According to PBEsol, Ge3Sn2C3 (P3m1) has an average volume per atom of 15.9 Å3/atom. At the r²SCAN+D3(BJ) level, Bi<sub>2</sub>S<sub>2</sub>Te (I4<sub>1</sub>md, No. 109) shows an average volume per atom of 32.6 Å3/atom. According to PBEsol, Na<sub>3</sub>ScAs<sub>2</sub> (Cmmm, No. 65) (at 2 gigapascals) has an average volume per atom of 27.3 Å3/atom. At the r2SCAN level, In2TeS (Fmmm) (+0.5% biaxial strain in the (001) plane) shows an average volume per atom of 30.4 Å3/atom. According to PET-OMat-S (machine-learned potential), NaY<sub>2</sub>FeO<sub>6</sub> (R-3, No. 148) (under uniaxial strain of -1.5% in the [0001] direction) has an average volume per atom of 12.2 Å3/atom. According to PBEsol, ordered Hf<sub>0.25</sub>Zr<sub>0.75</sub>O<sub>2</sub> (Pmm2, No. 25) (biaxial ε<sub>∥</sub> = +2%, (100) plane) has an average volume per atom of 11.3 Å3/atom. According to PBEsol, cubic PbTiO<sub>3</sub> (Pm-3m, No. 221) has an average volume per atom of 12.0 Å3/atom. Experiment gives PbTiO3 (P4mm) a volume of 12.66 Å³/atom (90 K, diffraction). According to LDA, rutile NbO<sub>2</sub> (P4<sub>2</sub>/mnm, No. 136) has an average volume per atom of 11.7 Å3/atom. Experimentally, NbO2 (I41/a) has a volume of 11.72 Å³/atom (diffraction). At the SevenNet-l3i5 (machine-learned potential) level, TiTaO<sub>4</sub> (Cmmm, No. 65) (at 7.5 gigapascals) shows an average volume per atom of 11.1 Å3/atom. At the LDA level, rock-salt LaSe (Fm-3m) shows an average volume per atom of 26.9 Å3/atom. When it is measured, the volume is 27.65 Å³/atom (diffraction). According to r2SCAN, Ga<sub>3</sub>Al<sub>3</sub>As<sub>5</sub>Sb (P3m1, No. 156) has an average volume per atom of 23.8 Å3/atom. According to PET-OMat-S (machine-learned potential), ordered SnS<sub>1.5</sub>Se<sub>0.5</sub> (Ima2, No. 46) (biaxial ε<sub>∥</sub> = -1%, (001) plane) has an average volume per atom of 24.8 Å3/atom. According to PBE, MoRe (P3m1, No. 156) (at 4 gigapascals) has an average volume per atom of 15.3 Å3/atom. At the optB88-vdW level, Se (P3<sub>1</sub>21, No. 152) shows an average volume per atom of 26.9 Å3/atom. Experiment gives Se (P3121) a volume of 27.26 Å³/atom (diffraction). At the PBEsol level, ordered Ta<sub>0.5</sub>Nb<sub>0.5</sub>N (Cm, No. 8) (under uniaxial strain of +1.2% in the [001] direction) shows an average volume per atom of 11.3 Å3/atom. At the MACE-MPA-0 (machine-learned potential) level, Co3Ni2Si10 (C2/m) (-1% uniaxial strain along [010]) shows an average volume per atom of 13.1 Å3/atom.